Computed values

HSE gives BaFe2Si [No. 194] (remark: doubtful: the cell isn't fully relaxed) a calculated band gap of 0.00 eV.

mBJ gives ZnGaNO [No. 29] (uniaxial strain ε = +3% along [100]) a calculated band gap of 2.68 eV.

ωB97X predicts that C26H28N4O2 [No. 14] (at 1 GPa) has a calculated band gap of 6.91 eV.

rev-vdW-DF2 gives N [P63/mmc] (at 1.5 GPa) a calculated band gap of 6.23 eV. In experiments on N2 (Pa-3), the optical gap is 8.5 eV (film, 6 K, VUV absorption).

LDA gives Sn2N2Se [No. 194] a calculated band gap of 0.00 eV.

r²SCAN gives CaSn2Te3 [No. 164] ((0001)-plane biaxial strain: -2%) a calculated band gap of 0.84 eV.

HSE gives CrTe2 [Pnnm] (+0.5% biaxial strain in the (001) plane) (remark: not the ground state) a calculated band gap of 0.00 eV.

mBJ gives ordered Zn0.375Hg0.625S [No. 6] (at the lattice parameters of Zn3Cd5S8) a calculated band gap of 1.42 eV.

r²SCAN predicts that Ga4B2P5Sb [No. 156] has a calculated band gap of 0.00 eV.

evGW0@r2SCAN predicts that Be2ZnSSe2 [No. 36] has a calculated band gap of 4.65 eV.

GGA-PBEsol gives tungsten bronze K2LaNb5O15 (-3.6% biaxial strain in (001), no Poisson relaxation) a calculated band gap of 2.04 eV.

HSE gives Nb2CoAl4 [No. 8] (alternating spin-up and spin-down (110) planes) a calculated band gap of 0.00 eV.

B1WC gives Cd6TiO8 [No. 225] a calculated band gap of 1.44 eV.

HISS gives Pt3Ag5 [No. 65] a calculated band gap of 0.00 eV.

SCAN0 predicts that HfS3 [P21/m] (+1% uniaxial strain along [010], other dimensions held) has a calculated band gap of 2.91 eV. Experiment gives unstrained HfS3 (ZrSe3 type, P21/m) an optical gap of 2.8 eV (optical absorption).

LDA gives ordered Mg0.5Zn0.5Te [No. 156] a calculated band gap of 1.59 eV.